DFT results

Li₂TaNbO₆(112̄0) surface (space group R3̄, No. 148), 10.4 Å film by PBEsol (remark: doubtful: the cells may differ in a second way, such as a distortion that only some of them made, so their differences needn't come from the stated change) -> IP 6.71 eV
BaAlBO3F2 (space group P-62c), La substituting for Ba, 25% La by PBEsol -> total spin magnetic moment of the cell 0.920 μ_B, largest atomic spin magnetic moment 0.398 μ_B
TaW₃S₈ (space group Cm, No. 8), freestanding sheet, 2 layers by LDA -> electron work function 5.94 eV
cubic InP(1 1 0) surface (space group F4̄3m, No. 216), 10.4 Å film by HSE06@PBE -> EA 3.94 eV; vs lab value: electron affinity 4.38 eV (single crystal, (110) face, photoelectric threshold minus gap)
B4 ZnO(101̄0) surface, 11.4 Å film by HSE06@PBE -> theoretical min. direct gap 2.499 eV; vs lab value: bulk ZnO (P63mc): band gap 3.44 eV (0 K, direct)
SrSnO₃ (space group Imma, No. 74), neutral strontium-on-tin antisite defect, 30-atom cell, from the pure elements by SevenNet-0 (machine-learned potential) -> formation energy 2.29 eV
TiAg (space group P4/nmm) by optB86b-vdW -> average DOS within approximately ±0.2 eV of the Fermi level 0.474 states/eV per atom
Cd₂V₂O₇ (space group C2/m, No. 12) by PBEsol0 -> theoretical electronic band gap 4.63 eV
alpha-CuInSe₂(1 1 0) surface, 8.3 Å film by PBE+D3(BJ) -> IP 5.01 eV; vs lab value: CuInSe2 (I-42d): ionisation energy 5.65 eV (single crystal, (011) face, photoelectron spectroscopy)
SiO₂ (space group C2, No. 5), neutral oxygen vacancy (site 2 of 5), 36-atom cell, O-rich by RPBE (remark: doubtful: it includes the strain energy of another functional's geometry) -> formation energy 4.79 eV
Ge2NBr, sheet by HSEsol -> EA 4.19 eV
HfMoN2 (space group P-6m2) by PBE -> average DOS within approximately ±0.4 eV of the Fermi level 0.566 states/eV per atom